Calculated properties

hybrid DFT (HSE06) predicts that the (101) surface plane of alpha-cristobalite GeO₂ (thickness t = 8.2 Å) has a theoretical direct band gap of 5.345 eV. In experiments on bulk GeO2 (rutile, P42/mnm), the band gap is 4.68 eV (10 K, optical absorption).